PdNS$_2$F$_6$ (Cmmm, No. 65); HSE06+D3(BJ) (remark: doubtful: the k-mesh, or the interpolation on it, may be too coarse); average DOS within approximately ±0.2 eV of the Fermi level 0.064 states/eV per atom
PdNiSn (P4/nmm, No. 129); PBEsol; average DOS within approximately ±0.2 eV of the Fermi level 0.261 states/eV per atom
Ru$_3$Ni (Pmm2, No. 25), biaxially strained by +1.5% in the (001) plane, cell otherwise fixed; LAK; average DOS within approximately ±0.2 eV of the Fermi level 1.081 states/eV per atom; ⟨v$_F$⟩ 3.393 10⁵ m/s; energy difference ΔE with respect to the unstrained lattice 11.41 meV per atom; ⟨σ$_∥$⟩ (tension positive) 8.750 GPa
Ca2Au2Cu3 (C2/m), +1.2% uniaxial strain along [001]; r²SCAN; average DOS within approximately ±0.2 eV of the Fermi level 0.296 states/eV per atom; energy difference ΔE with respect to the unstrained lattice 0.521 meV per atom; applied uniaxial stress (σ > 0 for tension) 0.756 GPa
Gd$_4$BiSbN$_4$ (P4/mmm, No. 123), same cell size and shape as Gd$_4$BiSbO$_4$; r²SCAN; average DOS within approximately ±0.2 eV of the Fermi level 0.453 states/eV per atom; spin polarization near E$_F$ 65.73 %; elastic stiffness constant C$_{11}$ 80.29 GPa; elastic stiffness constant C$_{12}$ 37.23 GPa; elastic stiffness constant C$_{13}$ 54.89 GPa; elastic stiffness constant C$_{33}$ 49.09 GPa
MnCo2Pt5Ni2 (P2/m); PBEsol; average DOS within approximately ±0.2 eV of the Fermi level 1.056 states/eV per atom; spin polarization near E$_F$ -40.38 %; arithmetic mean of the Voigt and Reuss shear moduli 108.8 GPa; E$_{VRH}$ 282.9 GPa; largest single-site spin moment (m$_{max}$) 3.500 μ_B; Poisson's ratio ν$_H$ in the Hill approximation 0.300
LuBiO2 (R-3m); OFR2; average DOS within approximately ±0.2 eV of the Fermi level 0.125 states/eV per atom
Rh$_2$CoAl$_3$ (P4/mmm, No. 123); PBEsol+SOC; average DOS within approximately ±0.2 eV of the Fermi level 0.305 states/eV per atom; largest single-site spin moment (m$_{max}$) 0.276 μ_B; largest magnitude of the atomic orbital moment μ$_L$ 0.015 μ_B
Ni$_5$AuIn$_2$ (I4/mmm, No. 139); r2SCAN-L; average DOS within approximately ±0.2 eV of the Fermi level 0.787 states/eV per atom; largest single-site spin moment (m$_{max}$) 0.251 μ_B
ScIr$_2$Cd (Fm$\bar{3}$m, No. 225); WC; average DOS within approximately ±0.2 eV of the Fermi level 0.532 states/eV per atom; ⟨v$_F$⟩ 6.023 10⁵ m/s
Nb3Sb2 (R-3m), at 4 GPa; r²SCAN; average DOS within approximately ±0.2 eV of the Fermi level 0.658 states/eV per atom
B2 NiTi; PBEsol; average DOS within approximately ±0.2 eV of the Fermi level 1.368 states/eV per atom; ⟨v$_F$⟩ 3.458 10⁵ m/s
Hf$_2$VS$_2$Se$_4$ (Cm, No. 8), (001)-plane biaxial strain: +2%; rev-vdW-DF2; average DOS within approximately ±0.2 eV of the Fermi level 0.535 states/eV per atom; spin polarization near E$_F$ 83.35 %; largest single-site spin moment (m$_{max}$) 1.240 μ_B; energy difference ΔE with respect to the unstrained lattice 6.420 meV per atom; ⟨σ$_∥$⟩ (tension positive) 2.252 GPa
Cd$_4$Sb$_2$Te (I4/mmm, No. 139); r²SCAN; average DOS within approximately ±0.2 eV of the Fermi level 0.574 states/eV per atom
CdIrSn$_2$ (Cmcm, No. 63); LDA; average DOS within approximately ±0.2 eV of the Fermi level 0.366 states/eV per atom
V8CrRe (C2/m); r²SCAN; average DOS within approximately ±0.2 eV of the Fermi level 1.239 states/eV per atom
LiSc$_2$CSn (P4/mmm, No. 123); vdW-DF; average DOS within approximately ±0.2 eV of the Fermi level 0.408 states/eV per atom
MoSi2-type Ti2Pd (I4/mmm); rev-vdW-DF2; average DOS within approximately ±0.2 eV of the Fermi level 0.649 states/eV per atom; ⟨v$_F$⟩ 4.096 10⁵ m/s
AuHf3N (Pm-3m, No. 221), +1% biaxial strain parallel to (110); rev-vdW-DF2; average DOS within approximately ±0.2 eV of the Fermi level 0.542 states/eV per atom
RbMnSb (P4/nmm, No. 129), same cell size and shape as RbMnAs; rev-vdW-DF2 (remark: doubtful: this method may have relaxed the cell to another structure than the given one); average DOS within approximately ±0.2 eV of the Fermi level 0.533 states/eV per atom; largest single-site spin moment (m$_{max}$) 3.290 μ_B; magneto-crystalline anisotropy energy per atom (positive values indicate an easy axis) 0.183 meV per atom; magneto-crystalline anisotropy energy (MAE) per volume (positive values favour an easy axis) 0.958 MJ/m³; m$_L$ (most magnetic element) 0.042 μ_B [expt.: unstrained RbMnSb (P4/nmm): ordered moment 4.22 μB (powder, for Mn, 9.9 K, neutron diffraction)]
Nb3TeSe5 (Cm); BEEF-vdW; average DOS within approximately ±0.2 eV of the Fermi level 0.416 states/eV per atom
L10 CoPt (P4/mmm); PBEsol; average DOS within approximately ±0.2 eV of the Fermi level 1.102 states/eV per atom; ⟨v$_F$⟩ 3.875 10⁵ m/s; spin polarization near E$_F$ -61.67 %; largest single-site spin moment (m$_{max}$) 1.828 μ_B [expt.: ordered moment 1.7 μB (for Co, on a powder)]
NbPd$_2$ (Immm, No. 71), biaxially strained by +2.4% in the (001) plane, cell otherwise fixed; HSE06; average DOS within approximately ±0.2 eV of the Fermi level 0.501 states/eV per atom; ⟨v$_F$⟩ 6.453 10⁵ m/s; energy difference ΔE with respect to the unstrained lattice 25.31 meV per atom; ⟨σ$_∥$⟩ (tension positive) 10.31 GPa
NiZnAs (P4/nmm, No. 129); revTPSS; average DOS within approximately ±0.2 eV of the Fermi level 0.438 states/eV per atom